{"compound": "aluminum arsenide (AlAs)", "system": "+2.25% uniaxial strain along [111]", "method": "PBEsol on HSE06 bands + spin-orbit coupling", "electron mobility (directional average, 300 K) [cm²/(V s)]": 404.6, "electron mobility along the stress direction at 300 K [cm²/(V s)]": 475.8, "mean transverse electron mobility (⊥ to the loading axis, 300 K) [cm²/(V s)]": 369.0, "one-third of the trace of the hole mobility tensor at 300 K [cm²/(V s)]": 297.8, "μh along the stress axis at 300 K [cm²/(V s)]": 95.49, "mean hole mobility transverse to the applied stress at 300 K [cm²/(V s)]": 399.0, "experiment": "unstrained AlAs (F-43m): electron mobility 294 cm²/(V s) (300 K, Hall mobility, relatively pure samples), hole mobility 200 cm²/(V s) (291 K)"}
{"compound": "Be2C", "space_group": "Fm-3m", "system": "+0.8% uniaxial strain along [111]", "method": "PBEsol on HSE06 bands + spin-orbit coupling", "electron mobility (directional average, 300 K) [cm²/(V s)]": 2180, "electron mobility along the stress direction at 300 K [cm²/(V s)]": 2175, "mean transverse electron mobility (⊥ to the loading axis, 300 K) [cm²/(V s)]": 2183, "one-third of the trace of the hole mobility tensor at 300 K [cm²/(V s)]": 897.5, "μh along the stress axis at 300 K [cm²/(V s)]": 632.9, "mean hole mobility transverse to the applied stress at 300 K [cm²/(V s)]": 1030}
{"compound": "antifluorite Na2S", "space_group": "Fm-3m", "method": "PBEsol on HSE06 bands + spin-orbit coupling", "electron mobility (directional average, 300 K) [cm²/(V s)]": 82.77}
{"compound": "Janus SnSSe", "space_group": "P3m1", "system": "+3% biaxial strain in the (0001) plane", "method": "PBEsol on HSE06 bands + spin-orbit coupling", "electron mobility (directional average, 300 K) [cm²/(V s)]": 96.63, "electron mobility at 300 K averaged over directions in the strained plane [cm²/(V s)]": 90.33, "300 K electron mobility, perpendicular to the plane of strain [cm²/(V s)]": 109.2, "one-third of the trace of the hole mobility tensor at 300 K [cm²/(V s)]": 49.05, "⟨μh⟩ in the strained plane (300 K) [cm²/(V s)]": 21.69, "hole mobility μh normal to the plane of strain at 300 K [cm²/(V s)]": 103.8}
{"compound": "germanium (Ge)", "system": "at 4 GPa", "method": "PBEsol on HSE06 bands + spin-orbit coupling", "electron mobility (directional average, 300 K) [cm²/(V s)]": 853.0, "one-third of the trace of the hole mobility tensor at 300 K [cm²/(V s)]": 2055, "experiment": "Ge (Fd-3m) at ambient pressure: hole mobility 1900 cm²/(V s) (295 K); Ge (diamond cubic, Fd-3m) at ambient pressure: electron mobility 0.39 m²/(V s) (298 K)"}
{"compound": "2H-tin disulfide", "system": "-1% biaxial strain in the (0001) plane", "method": "PBEsol on HSE06 bands + spin-orbit coupling", "electron mobility (directional average, 300 K) [cm²/(V s)]": 74.48, "electron mobility at 300 K averaged over directions in the strained plane [cm²/(V s)]": 80.93, "300 K electron mobility, perpendicular to the plane of strain [cm²/(V s)]": 61.58, "one-third of the trace of the hole mobility tensor at 300 K [cm²/(V s)]": 12.24, "⟨μh⟩ in the strained plane (300 K) [cm²/(V s)]": 7.551, "hole mobility μh normal to the plane of strain at 300 K [cm²/(V s)]": 21.62, "experiment": "SnS2 (P-3m1): electron mobility 46 cm²/(V s) (single crystal, 298 K, n-type, vapor transport, annealed 500 C in sulfur)"}
{"compound": "rock-salt calcium selenide", "space_group": "Fm-3m", "system": "+1% uniaxial strain along [001]", "method": "PBEsol on HSE06 bands + spin-orbit coupling", "electron mobility (directional average, 300 K) [cm²/(V s)]": 71.44, "electron mobility along the stress direction at 300 K [cm²/(V s)]": 73.35, "mean transverse electron mobility (⊥ to the loading axis, 300 K) [cm²/(V s)]": 70.49, "one-third of the trace of the hole mobility tensor at 300 K [cm²/(V s)]": 42.75, "μh along the stress axis at 300 K [cm²/(V s)]": 40.51, "mean hole mobility transverse to the applied stress at 300 K [cm²/(V s)]": 43.87}
{"compound": "germanium carbide (GeC)", "space_group": "R-3m", "system": "-1.2% uniaxial strain along [0001]", "method": "PBEsol on HSE06 bands + spin-orbit coupling", "remark": "doubtful", "electron mobility (directional average, 300 K) [cm²/(V s)]": 414.2, "electron mobility along the stress direction at 300 K [cm²/(V s)]": 535.5, "one-third of the trace of the hole mobility tensor at 300 K [cm²/(V s)]": 569.7, "μh along the stress axis at 300 K [cm²/(V s)]": 119.0, "mean hole mobility transverse to the applied stress at 300 K [cm²/(V s)]": 795.0}
{"compound": "rock-salt strontium sulfide", "space_group": "Fm-3m", "system": "at 4 GPa", "method": "PBEsol on HSE06 bands + spin-orbit coupling", "electron mobility (directional average, 300 K) [cm²/(V s)]": 72.45}
{"compound": "Na2Te", "space_group": "Fm-3m", "method": "PBEsol on HSE06 bands + spin-orbit coupling", "electron mobility (directional average, 300 K) [cm²/(V s)]": 132.9}
{"compound": "antifluorite lithium sulfide", "space_group": "Fm-3m", "system": "+2.4% biaxial strain in the (111) plane", "method": "PBEsol on HSE06 bands + spin-orbit coupling", "electron mobility (directional average, 300 K) [cm²/(V s)]": 109.1, "electron mobility at 300 K averaged over directions in the strained plane [cm²/(V s)]": 107.2, "300 K electron mobility, perpendicular to the plane of strain [cm²/(V s)]": 113.1}
{"compound": "AlBP2", "space_group": "P-4m2", "system": "-2% uniaxial strain along [100]", "method": "PBEsol on HSE06 bands + spin-orbit coupling", "remark": "doubtful", "electron mobility (directional average, 300 K) [cm²/(V s)]": 233.9, "electron mobility along the stress direction at 300 K [cm²/(V s)]": 167.9, "mean transverse electron mobility (⊥ to the loading axis, 300 K) [cm²/(V s)]": 267.0, "one-third of the trace of the hole mobility tensor at 300 K [cm²/(V s)]": 447.8, "μh along the stress axis at 300 K [cm²/(V s)]": 933.2, "mean hole mobility transverse to the applied stress at 300 K [cm²/(V s)]": 205.2}